Task: estimate the PBEsol result for NiCoGe2Si2 (R3m).
Answer: DOS near E_F (about ±0.4 eV) 0.258 states/eV per atom

Task: estimate the PBEsol result for a neutral V_Si center in β-tin silicon (32 atoms per supercell).
Answer: mean outward displacement of first-shell atoms from the defect site 0.034 Å and largest displacement of a host atom 0.113 Å

Q: What does PBE give for the (11-20) surface of PdNi (R-3m) (5.3 Å film)?
A: The theoretical bandgap energy is 0.00 eV.

Task: estimate the PBEsol result for an As_Se center in a sheet of niobium diselenide (NbSe2) (with 7.14% arsenic and -0.75% equibiaxial strain in the sheet plane).
Answer: WF 5.61 eV

Q: What does PBEsol give for a Ge_Ga center (site 3 of 3) in Al3Ga3InP7 (Cm) (16.7% Ge doping)?
A: The a-axis lattice constant is 12.88 Å, the lattice parameter b is 3.937 Å, the length of lattice vector c is 11.64 Å, the mean dopant-site bond length (CN = 4) is 2.379 Å and the volumetric strain based on volume per atom is 0.143 %.

Task: estimate the PBE result for a Zr_Hf center (site 2 of 2) in Ti3Hf3O (Cm) (16.7% Zr doping).
Answer: a-axis lattice constant 5.417 Å, lattice parameter b 9.220 Å, length of lattice vector c 4.933 Å, ⟨d_NN⟩ at the dopant site 2.283 Å and volumetric strain based on volume per atom 0.420 %

Task: estimate the PBE+D3(BJ) result for an As_Se center (site 1 of 6) in PtSnTiSe6 (P3m1) (substituted fraction x = 1/24).
Answer: DOS near E_F (about ±0.4 eV) 0.356 states/eV per atom

Task: estimate the LDA result for NbSn2TiS8 (P3m1).
Answer: DOS near E_F (about ±0.4 eV) 0.236 states/eV per atom

Q: What does SevenNet-l3i5+D3(BJ) (machine-learned potential) give for ordered Hf0.25Ti0.75O2 (C2/m)?
A: The formation energy per atom is -3.17 eV per atom.

Task: estimate the r2SCAN result for a HgCdSSe(11-20) slab (R3m) (8.5 Å thin film).
Answer: VBM depth below vacuum 5.89 eV

Task: estimate the PBEsol result for an α-gallium oxide(0001) slab (R-3c) (9.0 Å thin film).
Answer: mean distance to the closest neighbouring atom 1.880 Å, geometric slab thickness excluding atomic radii 6.839 Å and shortest interatomic distance d_min 1.782 Å

Q: What does r2SCAN give for a Ge_Sb center (next to 3 Al and 1 In) in ordered In0.5Al0.5Sb (R3m) (substituted fraction x = 1/14) (remark: doubtful)?
A: The ΔE_sub is 0.91 eV.

Task: estimate the PBE result for a neutral V_As center in indium arsenide (InAs) (32 atoms per supercell).
Answer: theoretical widest gap in the density of states around E_F 0.419 eV and theoretical gap between the highest occupied and lowest unoccupied levels 0.000 eV
Experiment gives undoped InAs (F-43m) a band gap of 0.36 eV.

Q: What does rev-vdW-DF2 give for a sheet of graphite (carbon) (P6_3/mmc) (5 ML)?
A: The cleaving energy is 0.39 J/m^2.

Q: What does PW91 give for an ordered SnS1.5Se0.5(110) slab (Imm2) (15.7 Å thin film)?
A: The VBM depth below vacuum is 5.72 eV.

Q: What does PBEsol give for a (110) film of zinc selenide (ZnSe) (slab thickness of about 10 Å)?
A: The VBM depth below vacuum is 5.65 eV.

Q: What does CHGNet 0.3.0 (machine-learned potential) give for rock-salt HfC (Fm-3m)?
A: The bulk modulus is 238 GPa.
Experiment gives HfC (Fm-3m) a bulk modulus of 243 GPa (rock salt, single crystal, from measured single-crystal elastic constants).

Q: What does PBE give for a CuAgS2(010) slab (P2_1/c) (7.0 Å thin film)?
A: The specific surface energy is 0.44 J/m^2.

Task: estimate the LDA result for ordered Si0.5Sn0.25Ge0.25 (P31m).
Answer: highest Γ-point phonon frequency of the simulation cell 459.2 cm^-1 and formation energy referenced to the P-6m2 phases of SiGe and SiSn 12.61 meV per atom

Task: estimate the HSE06@PBE result for ZrSrBaO4 (Cmcm).
Answer: theoretical bandgap energy 5.10 eV

Task: estimate the vdW-DF-cx result for an ordered In0.75Ga0.25Sb(010) slab (Cm) (11.5 Å thin film).
Answer: conduction band minimum below the vacuum level 3.94 eV

Q: What does WC give for an In3PAsSb(010) slab (Cm) (6.6 Å thin film)?
A: The VBM depth below vacuum is 4.84 eV.

Q: What does LDA give for I substituting for Br in Cs4Cl3Br (Pmmm) (1 in 4)?
A: The ΔE_sub is 0.66 eV.

Task: estimate the PBE result for a CuNiCo(11-20) slab (P3m1) (6.2 Å thin film).
Answer: magnetic moment 0.81 μB/atom

Q: What does WC give for a GaIn2As2Sb(11-20) slab (P3m1) (6.5 Å thin film)?
A: The VBM depth below vacuum is 4.84 eV.

Task: estimate the HSEsol result for a neutral C vacancy (site 4 of 5) in SnSi4C5 (P3m1) (30-atom cell) (remark: doubtful: the moment doesn't fit the electron count, so bands are partly filled on this k-mesh).
Answer: net spin magnetisation per cell 0.667 Bohr magnetons and maximum site-projected spin moment 0.062 Bohr magnetons

Q: What does LDA give for Hf2ZrS4Se2 (C2/m)?
A: The theoretical E_g^dir is 0.738 eV.

Task: estimate the PBEsol+D3 result for MgBaLi2AsPO8 (P3).
Answer: electron effective mass 0.63 m0

Task: estimate the WC result for a (110) film of nickel monoaluminide (NiAl) (thickness ≈ 12 Å, Si substituted for the outermost Al).
Answer: DOS near E_F (about ±0.2 eV) 0.406 states/eV per atom

Task: estimate the PBE result for zinc-blende ZnS (F-43m).
Answer: Voigt–Reuss–Hill shear modulus 33.26 GPa, aggregate Young's modulus Y (VRH) 86.16 GPa, C11 97.37 GPa, C12 56.46 GPa, C44 46.08 GPa and ν_VRH 0.295
When it is measured, the shear modulus is 31.5 GPa (sphalerite, 298 K, isotropic average), the Young's modulus is 87.6 GPa, the C11 is 102 GPa (cubic), the C12 is 65.3 GPa (single crystal, 300 K), the C44 is 45 GPa (zincblende, 298 K) and the Poisson's ratio is 0.29 (sphalerite, CVD material).

Task: estimate the r2SCAN+rVV10 result for a neutral V_Se center (next to 3 W) in SnWS2Se2 (P3m1) (24-atom supercell, elemental reference states) (remark: doubtful: it includes the strain energy of another functional's geometry).
Answer: energy of formation 4.16 eV

Task: estimate the MACE-MPA-0 (machine-learned potential) result for ordered Ta0.25Nb0.75P (C2).
Answer: formation energy per atom -0.95 eV per atom